Formula; Symmetry; System; Theory; Remark; Work function [eV]; observed
C54-TiSi₂; -; (001) slab, 6.4 Å thick film; DFT-PBE; -; 3.83; TiSi2 (Fddd): work function = 4 eV
Zn₂CdMgO₄; Amm2; (010) slab, 12.0 Å thick film; PBE+D3(BJ); -; 5.37; -
CoFeTe₂; P4̄m2; nanosheet, number of layers: 3; rev-vdW-DF2; doubtful; 4.18; -
NbTaHfC₃; I4mm; (110) slab, 6.8 Å thick film; DFT-PBE; -; 3.37; -
Sb₂InP₃; P6̄m2; (112̄0) slab, 9.2 Å thick film; DFT-PBEsol; -; 4.44; -
BiTeCl; P6₃mc; nanosheet, number of layers: 4; DFT-r2SCAN; doubtful; 3.90; BiTeCl (P63mc): work function = 6.2 eV ((001) face, 300 K, secondary photoelectron cutoff)
Sn₂Ni₃Sb₂; C2/m; (001) slab, 10.4 Å thick film; DFT-PBE; -; 4.18; -
Ta; Im-3m; (001) surface, 10.0 Å film; DFT-r2SCAN; -; 3.78; work function = 4.15 eV (single crystal, (001) face)
CdCl2-type CoCl₂; -; nanosheet, number of layers: 2; DFT (LDA); -; 5.82; -
Ta2AsP; Imm2; (100) surface, 5.0 Å film; DFT-PBEsol; -; 4.74; -
orthorhombic PtSi; -; (010) slab, 3.6 Å thick film; DFT-PBE; -; 5.01; PtSi (Pnma): work function = 5.4 eV (300 K)
AlCo; -; thin (110)-oriented layer, thickness ≈ 10 Å; r²SCAN+rVV10; -; 5.00; -
rock-salt NbC; Fm3̄m; (001) slab, 6.7 Å thick film; DFT-PBE; -; 3.50; NbC (Fm-3m): work function = 3.8 eV
Ti3AlN4; P3m1; (11-20) surface, 4.8 Å film; DFT-r2SCAN; -; 3.22; -
CoMoTa₂; Fm3̄m; (110) slab, 4.5 Å thick film; DFT-PBE; -; 4.36; -
AlN; -; thin (001)-oriented layer, roughly 10 Å in thickness, outermost Al sites occupied by B; r²SCAN+rVV10; -; 7.24; -